formula  space group  system  expt.  theory  remark  result
Zn4SSe2Te  Pmm2, No. 25  -  -  GGA-PBE  doubtful: it includes the strain energy of another functional's geometry  formation energy -0.64 eV per atom
Lu6Ni8Zn15  Fm-3m, No. 225  -  -  GGA-PBE  -  lattice constant a 12.27 Å
LiBiO3  R-3c, No. 167  -  -  revPBE  -  elastic constant C33 122.9 GPa; elastic constant C44 60.89 GPa
ScAlB2N4  P3m1, No. 156  -  -  SevenNet-0 (machine-learned potential)  -  lowest optical phonon at the zone centre (negative if imaginary) 62.34 cm⁻¹
HfTi3O8  Immm  -  -  GGA-PBE  doubtful  electron effective mass 0.94 electron masses
VWMo2S8  P-6m2, No. 187  at the lattice parameters of TaWMo2S8  -  PBE+D3(BJ)  -  density of states within about 0.4 eV of the Fermi level 0.149 states/eV per atom; spin polarisation near the Fermi level -26.63 %; largest spin moment on one atom 0.750 μB
Be2ZnF6  C222, No. 21  biaxial ε∥ = +1.6%, (001) plane  -  r2SCAN meta-GGA  -  hole mass (harmonic mean over directions) 4.047 m_e; energy relative to the unstrained cell 0.749 meV/atom; mean in-plane stress, positive in tension 0.655 GPa
Ti2C  Fd-3m, No. 227  biaxial ε∥ = +1.6%, (110) plane  -  PW91  -  density of states within about 0.4 eV of the Fermi level 0.543 states/eV per atom
Au2NiAg  F-43m, No. 216  -  -  r2SCAN meta-GGA  -  lowest optical phonon at the zone centre (negative if imaginary) 105.5 cm⁻¹
ordered In0.5Ga1.5O3  R3, No. 146  -  In0.5Ga1.5O3 (alloy, monoclinic beta-Ga2O3 type (dominant), C2/m): band gap = 4.55 eV (film)  GGA-PBEsol  -  calculated smallest direct gap 2.300 eV
PdIn2Zn  Pmm2, No. 25  -  -  GGA-PBEsol  -  density 9.104 g/cm³; mean distance to the nearest neighbour 2.756 Å; lattice constant a 3.267 Å; lattice constant b 4.357 Å; lattice constant c 5.144 Å; mean distance from the In site to its 12 nearest neighbours 2.999 Å
BaFe2ZrO6  R3, No. 146  -  -  HSE06 hybrid DFT  -  calculated band gap 3.39 eV
ordered Mg0.5Zn0.5O  P3m1, No. 156  -0.75% strain applied along the [11-20] axis  -  PET-OMAD-S (machine-learned potential)  -  volume 11.8 Å³ per atom
Pb2NbZrO6  P4/mmm  -  -  SevenNet-l3i5 (machine-learned potential)  -  elastic constant C44 40.49 GPa; Poisson's ratio (Hill average) 0.331; longitudinal speed of sound in a polycrystal 5.357 km/s; transverse speed of sound in a polycrystal 2.692 km/s; elastic Debye temperature 369.2 K
PbCdSn2S4  C2/m, No. 12  biaxial ε∥ = -0.75%, (100) plane  -  GGA-PBEsol  -  calculated band gap 0.29 eV
SiO2  C2  -  -  r2SCAN meta-GGA  doubtful  hole mass (harmonic mean over directions) 4.685 m_e
rock salt SnC  -  -  -  GGA-PBE  -  density of states within about 0.2 eV of the Fermi level 0.456 states/eV per atom; mean Fermi velocity 6.617 10⁵ m/s; shear modulus (Hill average) 81.22 GPa; Young's modulus (Hill average) 199.0 GPa; elastic constant C11 210.5 GPa; elastic constant C12 75.56 GPa
Ni2Al  P-3m1, No. 164  +3% strain applied along the [11-20] axis  -  r²SCAN+rVV10  -  volume 11.2 Å³ per atom
B2NP  P3m1, No. 156  uniaxially strained by +1% along [1-100], zero transverse strain  -  MACE-MPA-0 (machine-learned potential)  without LO-TO splitting  highest zone-center phonon 725 cm⁻¹
WMoSe2Te2  P-6m2, No. 187  biaxial ε∥ = +1%, (0001) plane  -  r²SCAN+D3(BJ)  -  energy relative to the unstrained cell 2.562 meV/atom; mean in-plane stress, positive in tension 1.858 GPa
Ba3PbF8  Pm-3m, No. 221  -  -  GGA-PBE  -  lowest optical phonon at the zone centre (negative if imaginary) 62.62 cm⁻¹; mean electronic relative permittivity 2.555; long-wavelength refractive index (mean over directions) 1.598; birefringence (extraordinary less ordinary index) 0.000
Cs2S  -  ultrathin sheet  -  GGA-PBEsol  -  mean in-plane Young's modulus of the sheet 8.59 N/m
CdSn3O4  -  ultrathin sheet, at the lattice parameters of PbSn3O4  -  r2SCAN meta-GGA  doubtful  ionization energy 4.62 eV
AuAg2Sn  Fm-3m  on the lattice of LiAg2Sn  -  GGA-PBE  -  calculated band gap 0.00 eV